Calculated properties

Task: estimate the HSE06@PBE result for a nanosheet of SnS (in-plane ε_xx = ε_yy = +1.5%).
Answer: calculated smallest direct gap 1.876 eV

Q: What does optB88-vdW give for PbSi4C3Ge2 (R3m, no. 160)?
A: The volume is 15.9 Å³/atom.

Task: estimate the PBE result for phenacite-type Ge3N4 (+2% biaxial (0001) strain at constant perpendicular cell length).
Answer: mean electron mass 0.20 m_e

Q: What does PBE+D3 give for Cd4PbS4Se (I-4m2, no. 119) ((100) biaxial strain, ε = -1.5%)?
A: The hole mass (harmonic mean over directions) is 1.419 m_e.

Q: What does MACE-MPA-0 (machine-learned potential) give for Al6La (Pm-3m, no. 221) (remark: without LO-TO splitting)?
A: The top optical phonon is 466 cm-1.

Q: What does PBE give for Ho3V4RhB2 (P4/mbm)?
A: The lattice constant a is 10.07 Å and the lattice constant c is 3.343 Å.

Q: What does MACE-MPA-0 (machine-learned potential) give for ZnMnTe2 (Cm, no. 8) ((010) biaxial strain, ε = +0.75%)?
A: The energy relative to the unstrained cell is 0.745 meV/atom and the mean in-plane stress, positive in tension is 0.508 GPa.

Task: estimate the PET-OMat-S (machine-learned potential) result for PbRbI2Br (P4/mmm, no. 123).
Answer: volume 48.7 Å³/atom

Q: What does PBEsol give for Rb2LiRhF6 (P-3m1)?
A: The density is 4.243 g/cm³, the mean distance to the nearest neighbour is 2.181 Å, the lattice constant a is 5.915 Å, the lattice constant c is 5.100 Å and the mean distance from the F site to its 2 nearest neighbours is 2.003 Å.

Task: estimate the PBEsol result for Pt2CoHfSi4 (Pm, no. 6) (constrained to the HfCoNi2Si4 lattice).
Answer: mean distance to the nearest neighbour 2.326 Å and mean distance from the Pt site to its first shell of neighbours 2.612 Å

Q: What does PBEsol give for NbLaBa2O6 (C2/m, no. 12) ((001) biaxial strain, ε = -3%)?
A: The volume is 15.4 Å³/atom.
In the lab, unstrained NbLaBa2O6 (C2/m) shows a volume of 15.61 Å³/atom (300 K, diffraction).

Task: estimate the r²SCAN+D3(BJ) result for ReNbS2Te2 (Pmn21, no. 31) ((001) biaxial strain, ε = +2.4%).
Answer: volume 22.7 Å³/atom

Q: What does r2SCAN give for MoHfTi2C4 (C2/m, no. 12) (uniaxial [010] strain of +1.2%)?
A: The density of states within about 0.2 eV of the Fermi level is 0.315 states/eV per atom, the energy relative to the unstrained cell is 2.178 meV/atom and the uniaxial stress, positive in tension is 5.620 GPa.

Q: What does RPBE give for Mg2GeSiO6 (Cc, no. 9)?
A: The calculated smallest direct gap is 3.936 eV.

Task: estimate the PBE result for BaSi (Cmcm, no. 63) ((001) biaxial strain, ε = +1.5%).
Answer: density of states within about 0.2 eV of the Fermi level 0.346 states/eV per atom, energy relative to the unstrained cell 3.352 meV/atom and mean in-plane stress, positive in tension 1.114 GPa

Task: estimate the SevenNet-l3i5 (machine-learned potential) result for Cd2MnDy4Li (R-3m, no. 166).
Answer: lowest optical phonon at the zone centre (negative if imaginary) 38.79 cm⁻¹

Q: What does HSE06@PBE give for a nanosheet of As2S3 (-2% in-plane uniaxial strain perpendicular to the shortest lattice vector)?
A: The electron affinity is 3.40 eV.

Task: estimate the r2SCAN result for ordered CdS0.375Se0.625 (C2/m, no. 12).
Answer: volume 22.1 Å³/atom

Task: estimate the MACE-MPA-0 (machine-learned potential) result for AgCo (P-6m2, no. 187) ((11-20) biaxial strain, ε = -1%).
Answer: energy relative to the unstrained cell 1.727 meV/atom and mean in-plane stress, positive in tension -1.863 GPa

Q: What does LDA give for SnSTe (P63mc, no. 186)?
A: The density of states within about 0.2 eV of the Fermi level is 0.616 states/eV per atom.

Task: estimate the PBEsol result for RuNbSr2O6 (P4/mcc, no. 124).
Answer: energy of formation -2.54 eV/atom

Q: What does HSE06@PBE give for tetragonal ZrOS (P4/nmm) (+0.75% biaxial strain in the (001) plane)?
A: The calculated band gap is 1.94 eV.

Q: What does PBEsol give for NaLiO (P4/nmm, no. 129) ((001) biaxial strain, ε = -1.6%)?
A: The lattice constant a is 3.310 Å, the lattice constant c is 5.405 Å, the density is 2.576 g/cm³, the mean distance to the nearest neighbour is 2.116 Å, the shortest distance from Na to its first shell of neighbours is 2.387 Å and the longest distance from Na to its first shell of neighbours is 3.018 Å.

Task: estimate the PBE+U result for CrCu2LiO3 (P42/mnm, no. 136).
Answer: lattice constant a 9.237 Å and lattice constant c 3.719 Å